| crystal | space group | case | theory | remark | result | measured |
|---|---|---|---|---|---|---|
| TaSnS2Se2 | P3m1 | -1.6% biaxial strain in the (0001) plane | PBE+D3(BJ) | doubtful | E(ε) − E(0) 5.827 meV per atom | - |
| hexagonal lanthanum oxide | P-3m1 | -2% uniaxial strain parallel to [0001] | PBE | - | atomic volume 16.4 Å³ per atom | unstrained La2O3 (Ia-3): volume = 18.62 Å³/atom (diffraction) |
| SbGa<sub>2</sub>N<sub>3</sub> | P3m1 | - | PET-OMat-S (machine-learned potential) | - | atomic volume 14.3 Å³ per atom | - |
| BiNi<sub>2</sub>Co<sub>2</sub>As<sub>3</sub> | Pmm2 | at p = 20 GPa | PBEsol | - | average DOS within approximately ±0.2 eV of the Fermi level 0.570 states/eV per atom | - |
| SnCu<sub>3</sub>Ag<sub>3</sub>Sb | Pmm2 | - | PBEsol | - | atomic volume 16.4 Å³ per atom | - |
| BiHgCa | P-62m | - | PBEsol | - | mass per unit volume 8.622 g/cm3; mean nearest-neighbor separation 3.148 Å; lattice constant a 8.157 Å; cell parameter along the c axis 4.509 Å; average of the 9 shortest interatomic distances from the Bi site 3.224 Å | - |
| Na2CoSnO4 | C2/m | - | r²SCAN | doubtful | electron effective mass 0.54 m₀ | - |
| AlGaInP<sub>3</sub> | P3m1 | constrained to the InGaAlAs<sub>3</sub> lattice | MACE-MPA-0 (machine-learned potential) | - | modulus of rigidity (Hill average) 33.08 GPa; Hill Young's modulus E<sub>H</sub> 80.53 GPa; C<sub>11</sub> 94.80 GPa; C<sub>12</sub> 24.42 GPa; C<sub>13</sub> 19.83 GPa; C<sub>33</sub> 109.8 GPa | - |
| theta-alumina | - | - | HSE06@PBE | - | theoretical band gap 6.29 eV | band gap = 7.4 eV (θ) |
| VTiO<sub>4</sub> | I-4m2 | +1.2% uniaxial strain parallel to [001] | PBEsol | - | total magnetic moment per atom 0.17 Bohr magnetons per atom | - |
| LuBa2Cu3O6 | P4/mmm | -0.8% biaxial strain in the (001) plane | PBEsol | - | E(ε) − E(0) 1.643 meV per atom; mean in-plane stress (negative in compression) -2.482 GPa | - |
| Sn<sub>5</sub>C<sub>4</sub>Ge | R3m | - | LDA | - | average DOS within approximately ±0.2 eV of the Fermi level 0.285 states/eV per atom | - |
| 2H-WSe2 | P63/mmc | +3% biaxial strain in the (0001) plane | HSE06@PBE | - | theoretical band gap 1.24 eV | unstrained WSe2 (P63/mmc): band gap = 1.23 eV |
| Cd4TeS3 | P-43m | - | PET-MAD-S 1.6+D3(BJ) (machine-learned potential) | - | softest optical mode frequency at q = 0 (negative if unstable) 43.71 cm⁻¹ | - |
| cubic perovskite lead zirconate | - | constrained to the BaZrO<sub>3</sub> lattice | PBE | - | theoretical minimum direct energy gap 2.424 eV | - |
| ZrHfN<sub>2</sub> | P-6m2 | - | PBEsol | - | ΔE<sub>f</sub> -1.89 eV atom⁻¹ | - |